Al5P3As2 (R3m, #160) | GFN1-xTB (tight binding) | cell volume per atom: 21.5 A^3/atom
HgZnPt2F12 (P-1, #2) | PBE | cell volume per atom: 14.2 A^3/atom
Sn4S2SeTe (Pm, #6), +0.5% (100) biaxial strain | rev-vdW-DF2 | hole effective mass m_h* harmonically averaged over directions: 0.769 m0 | strain energy: 0.175 meV/atom | mean in-plane stress (negative in compression): 0.226 GPa
BiSbS3, sheet, +1.5% biaxial strain in its plane | PBEsol+D3(BJ) (remark: doubtful) | electron affinity χ: 5.37 eV
Mg3La3TlGa2 (P-6, #174) | PBE | cell volume per atom: 26.9 A^3/atom
D022 NbAl3 (I4/mmm, #139), under uniaxial strain of +2.4% in the [001] direction | PBEsol (remark: without LO-TO splitting) | highest optical phonon frequency at Γ: 361 cm^-1
ZrMoN2 (R-3m, #166), in the TiMoN2 lattice | PBE | mean distance to the closest neighbouring atom: 2.135 angstrom | average nearest-neighbor distance at the 6-coordinate Zr site: 2.163 angstrom
NaSnN (P63mc), -1% uniaxial strain along [0001] | PBEsol | cell volume per atom: 17.2 A^3/atom [lab value: unstrained NaSnN (P63mc): volume 17.44 Å³/atom (220 K, diffraction)]
GaAl3P2As2 (Pm, #6), under uniaxial strain of +1.6% in the [001] direction | PBEsol | lowest optical-branch frequency at the BZ center (negative for an imaginary mode): 71.34 cm^-1
Ga2AlSb3 (P3m1), -1% biaxial strain in the (10-10) plane | PBEsol | cell volume per atom: 28.3 A^3/atom
NaLi5Sb2 (P3m1) | PET-OMat-S+D3(BJ) (machine-learned potential) | bulk modulus B: 29 GPa
Ge2Si (I-4m2) | GFN1-xTB (tight binding) (remark: doubtful) | m_e*: 0.28 m0